1. 1T-TaTe2 (P-3m1): vdW-DF3-opt2 mean atomic volume 27 Å3/atom; vs experiment: TaTe2 (C2/m): volume 26.32 Å³/atom (diffraction)
2. IrSc₄Te (Pnma, no. 62): r²SCAN+rVV10 formation enthalpy -0.9 eV/atom